DFT results

| crystal | symmetry | case | experiment | functional | remark | result |
|---|---|---|---|---|---|---|
| In2GaP2Sb | Imm2 | (0 1 0) facet, 6.3 Å film | - | r2SCAN+D3(BJ) | - | E_vac − E_CBM 4.24 eV |
| Ag8In3 | C2/m | (1 1 0) facet, 7.4 Å film | - | DFT-LDA | doubtful: it includes the strain energy of another functional's geometry | γ_surf 1.03 J/m2 |
| Sr2Rh | Fm-3m | (1 1 1) facet, 8.3 Å film | - | HSE06 hybrid DFT | doubtful: it includes the strain energy of another functional's geometry | γ_surf 0.40 J/m2 |
| FeCo2Ge | Fm-3m | - | a = 5.743 Å (powder X-ray diffraction) | DFT (PBEsol) | - | unit-cell edge length a 5.646 Å; density ρ 9.091 g cm⁻³; average distance from each atom to its closest neighbor 2.445 Å; average distance d_avg from Ge to the 8 nearest atoms 2.445 Å |
| NbVSi | Pnma | (0 0 1) facet, 15.7 Å film | - | DFT (PBEsol) | - | γ_surf 3.02 J/m2 |
| Al2BAs3 | I-4m2 | (1 0 0) facet, 5.6 Å film | - | DFT (PBEsol) | - | average distance from each atom to its closest neighbor 2.277 Å; height difference between the highest and lowest nuclei in the film 4.507 Å; minimum nearest-neighbour distance 2.045 Å |
| LaLuAl2O6 | P4/mmm | - | - | MACE-MPA-0 (machine-learned potential) | - | mean atomic volume 10.5 Å³/atom |
| LaInAl | P31m | Sn_{In} defect, 1 in 9 | - | HSE06 hybrid DFT | - | DOS near EF (about ±0.4 eV) 0.472 states/eV per atom |
| calcia | P63/mmc | (11-20) facet, 9.9 Å film | CaO (Fm-3m): mean surface energy 1.31 J/m² (298 K, surface enthalpy) | r2SCAN meta-GGA | - | γ_surf 0.88 J/m2 |
| Ba3Pt7Pd2 | C2/m | neutral Ba_{i} defect, 36-atom cell, from the pure elements | - | PET-OMat-S (machine-learned potential) | doubtful: a label or description may not fit the structure that was computed | E_f 3.87 eV |
| GaAlBAs3 | Pm | Si substituting for As (site 6 of 6), 1 in 24 | - | r2SCAN meta-GGA | - | ΔE_sub 1.02 eV |
| Ni2InTe | Pbcm | (1 0 0) facet, 7.9 Å film | - | DFT-LDA | - | WF 4.67 eV |
| Cs2NaMnH6 | P-3m1 | (11-20) facet, 6.2 Å film | - | MS0 | - | net magnetization 0.20 Bohr magnetons per atom |
| BaCaSb | P4/nmm | (1 0 1) facet, 12.9 Å film | - | DFT (PBEsol) | - | γ_surf 0.56 J/m2 |
| Sr2IrPt3Ga4 | C222 | - | - | r2SCAN meta-GGA | - | DOS near EF (about ±0.4 eV) 0.396 states/eV per atom |
| MgAl2Se4 | P-42m | neutral Al_{Mg} defect, 28-atom cell, from the pure elements | - | r2SCAN meta-GGA | - | E_f 2.73 eV |
| Zr2Ni2P3 | P-1 | Pd_{Ni} defect (site 1 of 2), 1 in 8 | - | WC | doubtful: it includes the strain energy of another functional's geometry | ΔE_sub 0.49 eV |
| ordered HfTa2Si0.5Ge1.5 | Amm2 | - | - | PET-MAD-S 1.6 (machine-learned potential) | - | G_VRH 89.87 GPa; aggregate Young's modulus Y (VRH) 227.0 GPa; maximum zone-centre vibrational frequency of the computational cell 371.9 cm⁻¹; mixing enthalpy with respect to P4/mbm HfTa2Si2 and P4/mbm HfTa2Ge2 -2.061 meV per atom; polycrystalline Poisson's ratio ν (Hill average) 0.263; longitudinal wave speed cL in a polycrystal 4.627 km s⁻¹ |
| ordered In0.5Al0.5P0.5Sb0.5 | R3m | (11-20) facet, 10.5 Å film | - | HSE06 hybrid DFT | - | E_vac − E_VBM 5.04 eV |
| Rh3Sn | Fmmm | - | - | SOGGA | - | DOS near EF (about ±0.4 eV) 1.069 states/eV per atom |
| In2Al2PSb3 | Cm | (010) surface, 4.4 Å film | - | DFT-LDA | doubtful: it includes the strain energy of another functional's geometry | γ_surf 0.54 J/m2 |
| Ba3Ca3As2P4 | P-62m | - | - | HSE06 hybrid DFT | - | calculated maximum gap around the Fermi energy 0.870 eV; calculated energy gap between occupied and unoccupied states 0.870 eV |
| Zr4GaSnC2 | P-6m2 | (11-20) facet, 8.3 Å film | - | HSE12s | - | WF 3.18 eV |
| Ti6SnSb2 | P-62m | (10-10) facet, 6.2 Å film | - | HSE06 hybrid DFT | - | DOS near EF (about ±0.2 eV) 0.870 states/eV per atom |
| ordered Sr0.75Ca0.25FeO3 | Amm2 | Ba_{Sr} defect (site 3 of 3), 1 in 6 | - | PBEsol+DMFT | - | maximum dynamically screened moment of a d shell in the paramagnetic state 3.651 μ_B; largest instantaneous d-shell magnetic moment 3.825 μ_B |
| YSc2Ir3 | P4/mmm | (1 1 0) facet, 4.6 Å film | - | HSE06 hybrid DFT | - | calculated energy band gap 0.00 eV |
| VRu3Si2 | P4/mmm | - | - | HSE06 hybrid DFT | - | calculated energy band gap 0.00 eV |
| Ru3PtZn | C2/c | - | - | DFT (PBEsol) | - | heat of formation 0.04 eV per atom |
| Ti3In | Pm-3m | - | - | vdW-DF3-opt2 | doubtful: it includes the strain energy of another functional's geometry | heat of formation -0.14 eV per atom |
| SrAlSiH | P3m1 | (11-20) facet, 4.2 Å film | - | HLE17 | - | E_vac − E_CBM 3.58 eV |
| ordered PbS0.375Se0.5Te0.125 | P4/mmm | Br_{Se} defect (site 2 of 2), 1 in 8 | - | PBE0 | doubtful | total spin magnetic moment of the cell 0.000 μ_B; maximum local spin moment 0.001 μ_B |
| Ti3Ru3Ni2Al2 | Amm2 | (0 1 0) facet, 6.2 Å film | - | DFT (PBEsol) | - | DOS near EF (about ±0.2 eV) 0.774 states/eV per atom |